DFT results

hydrogen in tungsten with a vacancy concentration of 10 ppm at 480 °C; PBE with harmonic solubility and trapping; log10 of the apparent Sieverts' constant in mol/(m³ Pa^½): -2.88
beta-silver metavanadate (Cm); r²SCAN+rVV10; volume: 12 Å³/atom; vs measured: AgVO3 (C2/c): volume = 14.08 Å³/atom (diffraction)
Ba2Ca(O2)3 (C2/m); r²SCAN+rVV10; density: 5.12 g/cm³; energy above competing phases: 55 meV/atom; cohesive energy: 4.77 eV/atom
CrFeP2 (Pmn21); DFT-r2SCAN; volume: 12 Å³/atom
annealed Si (top layer: 20 nm, As 1×10²¹/cm³, substrate: B 1×10¹⁷/cm³, anneal: 1250 °C, 0.02 s); r²SCAN solubility by mass action in a pair-diffusion simulation; active dopant at the surface: 19.3 10¹⁹ cm⁻³
3C-SiC(111) Si face with a mixed CN/As (2:1) termination at a strain of −2%; VASP (PBE) (remark: counted from the hydrogen-terminated face); added surface stress: -2.02 N/m
sodium hexafluorotitanate (P-31m); DFT-r2SCAN; energy of formation: -3.5 eV/atom
Zr2Pt2GaSb (Pmc21); DFT-r2SCAN; energy of formation: -0.9 eV/atom
BAs, doped with 10^19.6 cm⁻³ Be, grown at 900 °C with anion share 0.5; HSE (25% exact exchange, 33% in cubic BN) defect energies in mass action; log10 of the holes per cm³: 19.60; log10 of the solubility per cm³: 19.02; supersaturation: 0.276 eV
ZnTe containing 10^17 P atoms/cm³, grown at 700 °C and anion richness 0.3 (0 = anion-poor, 1 = anion-rich); VASP (PBEsol) (remark: in holes, at the solubility limit); log10 of the doping limit per cm³: 19.87
Th3S2 (I4/mmm); DFT-PBE; volume: 26 Å³/atom
Cu4Hg2Cd5S9 (C2); DFT-r2SCAN; volume: 22 Å³/atom
rocksalt lanthanum antimonide (Fm-3m); DFT-PBE; density: 6.16 g/cm³; energy above competing phases: -217 meV/atom; cohesive energy: 4.74 eV/atom; states at Fermi level: 0.12 per eV per atom; vs measured: cohesive energy = 913 kJ/mol (heats of formation)
thallium(III) phosphate (112) (Cmcm); r²SCAN+rVV10; semilocal ionisation energy: 7.92 eV; semilocal electron affinity: 6.46 eV
PbHgF6 (R-3); DFT-HSE06; theoretical band gap: 3.1 eV
PbLaCuS3 (Pnma); r²SCAN+rVV10; hole mass in the heaviest direction: 8.56 mₑ; holes' distance to the next band at their edge: 0.11 eV; electrons' least distance to the next band, among the states near their edge: 0.00 eV; holes' least distance to the next band, among the states near their edge: 0.00 eV; distance from the electrons' edge to the other spin's: 0.00 eV; distance from the holes' edge to the other spin's: 0.00 eV
strontium stannate (Imma); r²SCAN+rVV10; density-of-states mass of the electrons: 0.34 mₑ; electron mass in the lightest direction: 0.30 mₑ; electron mass in the heaviest direction: 0.37 mₑ; electrons' distance to the next band at their edge: 3.73 eV; density-of-states mass of the holes: 4.72 mₑ; hole mass in the lightest direction: 1.25 mₑ
SnSe containing 10^18.5 K atoms/cm³, grown at 360 °C and anion richness 1 (0 = anion-poor, 1 = anion-rich); VASP (PBEsol with hybrid band edges); log10 of the holes per cm³: 18.61; log10 of the compensating charge per cm³: 12.25; log10 of the solubility per cm³: 18.74; supersaturation: -0.0506 eV
ScAlCO (R-3m); DFT-HSE06; theoretical band gap: 1.2 eV
UCoAs2 (001) (P4/nmm); RPBE; adsorption energy of H by RPBE: 0.12 eV; adsorption energy of CO by RPBE: -1.32 eV; adsorption energy of H less that of CO by RPBE: 1.44 eV
LiThPbSb (P4/nmm); r²SCAN+rVV10; volume: 26 Å³/atom
Pt2NiAl (P4/mmm); DFT-r2SCAN; largest atomic moment: 0.69 μB; magnetisation: 0.18 T; size of the spin polarisation at Fermi level: 52 %; lead of parallel spins over the best other order: 13 meV per magnetic atom
Ac2OsSiAs (P4/nmm), (001) surface; DFT-r2SCAN; surface energy: 0.5 J/m2
TiN: the TiN(001) surface with 1 Cl and 2 O added, and 1 N removed, structure 1024c0; our DFT code (PBEsol); energy from the start: -0.26 eV
praseodymium oxytelluride (I4/mmm); DFT-PBEsol; energy to lift an f electron into the empty bands, in the Hubbard-I limit: 4.9 eV
AlSb incorporating 4% GaSb and 10^18.35 zinc atoms per cm³, grown at 450 °C with anion share 0.5 under a hydrogen pressure of 10^−3 bar and subsequently heat-treated at 350 °C; VASP (PBEsol); log10 of the holes per cm³: 18.30; acceptor level: 0.0295 eV; supersaturation: -0.499 eV
MoS2 incorporating 5% WS2 and 10^20.6 tantalum atoms per cm³, grown at 800 °C with anion share 0.85 under a hydrogen pressure of 10^−4 bar and subsequently heat-treated at 675 °C; VASP (PBEsol with hybrid band edges) (remark: hydrogen from H2 or its compound with the anion, whichever gives it the lower chemical potential); log10 of the holes per cm³: 20.60; log10 of the solubility per cm³: 20.52; supersaturation: 0.208 eV
C_B(0,0) C_B(0,1) C_B(1,1) C_B(1,2) C_N(0,0) C_N(0,1) C_N(1,1) C_N(1,2) defect complex in hBN at strain ε = (+1.8%, +0.2%); ΔSCF with r²SCAN (spin-purified singlet); zero-phonon line: 1.855 eV
CsRbPtGe (P21/m), (010) surface; r²SCAN+rVV10; work function: 2.1 eV
LuRe2BC (Cmcm), point defect H_i; DFT-r2SCAN; binding energy of one added H atom: -0.94 eV; volume that one added H atom takes up: 2.0 Å³; change of the cell's net moment with one H atom added: 0.00 μB
Sr2CaTeO6 (C2/m); DFT-r2SCAN; volume: 14 Å³/atom; vs measured: Sr2CaTeO6 (P21/c): volume = 13.91 Å³/atom (diffraction)
WS2, doped with 10^20.6 cm⁻³ Nb, grown at 1100 °C with anion share 0.7; VASP (PBEsol with hybrid band edges) (remark: in holes, at the solubility limit); log10 of the doping limit per cm³: 20.44